Simulation summary

Within r²SCAN, ordered Hf0.5Zr0.25Ti0.25N [C2/m] (-3% biaxial strain parallel to (100)) is found to have a lattice constant a of 10.72 Å, a lattice constant b of 3.075 Å, a lattice constant c of 5.327 Å, a density of 10.58 g/cm³, a mean distance to the nearest neighbour of 2.187 Å and a shortest distance from Ti to its first shell of neighbours of 2.195 Å. FeCu3F7 [Cmmm] was studied in GGA-PBEsol (remark: doubtful: the cells may be in different spin or electronic states, so their differences needn't come from the stated change), where its density of states within about 0.4 eV of the Fermi level equals 0.666 states/eV per atom, its spin polarisation near the Fermi level equals -79.63 % and its largest spin moment on one atom equals 3.977 μB. Within GGA-PBEsol, MnFe2PtPd2 [P4mm] (same cell size and shape as MnFe2PtNi2) is found to have a density of states within about 0.4 eV of the Fermi level of 0.965 states/eV per atom and a largest spin moment on one atom of 2.755 μB. CaZn [Pm-3m] was studied in mBEEF, where its volume equals 25.3 Å³/atom. Within r2SCAN+SOC, CdAl2O4 [Imma] (+4.5% biaxial strain in the (001) plane) is found to have an electron effective mass of 0.30 m_e. CoWS2Se2 [P-3m1] was studied in rev-vdW-DF2, where its density of states within about 0.2 eV of the Fermi level equals 0.722 states/eV per atom. Within AK13, CsTl2NbSe4 [I-42m] is found to have a hole mass (harmonic mean over directions) of 0.828 m_e. Within HSE06+D3(BJ), C7H6N4S [P-1] (at 1.5 GPa) is found to have a computed smallest direct gap of 2.808 eV. Within HSE06+D3(BJ), Hf2PtS6 [R-3] (at 2 GPa) is found to have a computed band gap of 1.95 eV. Within MACE-MPA-0 (machine-learned potential), Al3Ga [Pm-3m] is found to have a bulk modulus of 77 GPa. Within MACE-MPA-0 (machine-learned potential), KYIn2Cl6 [R3] (shear strain of +3% between the [1-100] and [0001] directions) is found to have an energy relative to the unstrained cell of 0.471 meV/atom and a shear stress of 0.145 GPa. Y6WSe12 [R-3] was studied in HSE, where its computed smallest direct gap equals 0.887 eV. Within SevenNet-l3i5 (machine-learned potential), Sc3SnO2 [P6_3/mmc] (same cell size and shape as Sc3SnN2) is found to have a bulk modulus of 128 GPa. Within MS-PBEl, Ni2Cu4Al9 [P-3m1] (at 5 GPa) is found to have a computed band gap of 0.00 eV. Within EAM (force field), CuAg7 [Fm-3m] is found to have a bulk modulus of 106 GPa. Within GGA-PBEsol, Ga2STe2 [Imm2] (-0.75% biaxial strain parallel to (100)) is found to have a volume of 27.6 Å³/atom. Within PBEsol+DMFT, IrCo4 [C2/m] is found to have a largest lasting moment of a d shell in the paramagnet of 0.626 μB, a largest instantaneous moment of a d shell of 1.588 μB and a mass enhancement of the quasiparticles of 1.891. Within HSE, Ge2BiSe3 [C2/m] is found to have a computed smallest direct gap of 0.785 eV. MgCu2-type ZrFe2 (-0.5% biaxial strain parallel to (001)) was studied in SevenNet-0 (machine-learned potential), where its volume equals 14.5 Å³/atom. In the lab, unstrained ZrFe2 (Fd-3m) shows a volume of 14.83 Å³/atom (diffraction). Nb5CrMn4 [P4/mmm] was studied in vdW-DF2, where its computed band gap equals 0.00 eV. Within PET-OMat-S (machine-learned potential), Zr2HgAl [Cmmm] is found to have an elastic Debye temperature of 261.1 K. Within r²SCAN, IrGe [C2/m] is found to have a lowest optical phonon at the zone centre (negative if imaginary) of -73.24 cm⁻¹. Mo5CoPd3Pt [Pmm2] was studied in EAM (force field) (remark: without LO-TO splitting), where its highest zone-center phonon equals 201 cm-1. MgAs2O6 [P-31m] was studied in HSE, where its computed band gap equals 5.36 eV.